Calculated properties

trigonal BrPoSb (P3m1, no. 156), two-dimensional crystal, 3L
functional: DFT-LDA
calculated band gap E_g: 0.00 eV

rhombohedral GeS3Se3Y8 (R-3m, no. 166), neutral C in an interstitial position (C_{i}), 30 atoms per supercell, pure elements as reference
functional: DFT (PBEsol)
E_form: -0.94 eV

tetragonal In2OSc4 (I4/mmm, no. 139)
functional: WC
remark: doubtful: it includes the strain energy of another functional's geometry
enthalpy of formation: -1.19 eV per atom

NbV2Ga2 (C2/m), (001) surface, 9.7 Å film
functional: PBEsol+DMFT
calculated band gap E_g: 0.00 eV

tetragonal Pd4Te (P-421c, no. 114), (001) slab, slab thickness = 8.6 Å
functional: rVV10
remark: doubtful: it includes the strain energy of another functional's geometry
surface energy σ: 1.14 J/m^2

cubic HgTl (Pm-3m, no. 221)
functional: PET-OMat-S (machine-learned potential)
average volume per atom: 29.3 Å^3/atom
expt.: volume 25.64 Å³/atom (diffraction)

monoclinic Ga2GeO5 (C2/c, no. 15)
functional: DFT (PBEsol)
enthalpy of formation: -1.82 eV per atom

monoclinic Al5Ni2Ti4 (P2/m, no. 10)
functional: r2SCAN meta-GGA
mass per unit volume: 4.368 g/cc
mean nearest-neighbour distance: 2.513 Å
lattice constant a: 6.782 Å
unit cell dimension b: 2.985 Å
cell length c: 8.357 Å
conventional-cell β: 94.37 deg

orthorhombic PtRh2Zr5 (Fmmm, no. 69), neutral B in an interstitial position (B_{i}), cell size N_atoms = 32
functional: r2SCAN meta-GGA
largest displacement magnitude among host-lattice atoms: 0.250 Å

tetragonal SiZr2 (I4/mmm, no. 139), (100) slab, slab thickness = 5.8 Å
functional: DFT-LDA
work function: 3.81 eV

cubic Fe4LaO12Sr3 (Im-3m, no. 229), neutral O vacancy (V_{O}), cell size N_atoms = 40
functional: r2SCAN meta-GGA
density of electronic states g(E) within roughly 0.4 eV on either side of the Fermi level: 0.235 states/eV per atom
spin polarisation in the vicinity of the Fermi level: -28.93 %
highest spin moment of any atom: 3.571 μB

Sr3BiO6 (R-3), Sb substituting for Bi (site 2 of 2), 1 in 4
functional: r²SCAN+D3(BJ)
density of electronic states g(E) within roughly 0.4 eV on either side of the Fermi level: 0.899 states/eV per atom